Calculated properties

When InP (P63mc) is measured, the electron mass is 0.078 m_e (nanostructure, along c, magneto-photoluminescence up to 29 T). With GGA-PBE, we obtain for wurtzite indium phosphide [P6_3mc] an electron band mass of 0.04 m_0.

Calculations on ordered Hf0.5Ti0.5I4 [P2] (-0.5% uniaxial strain along [100]) with PBE+D3(BJ) yield a volume of 37.9 A^3/atom.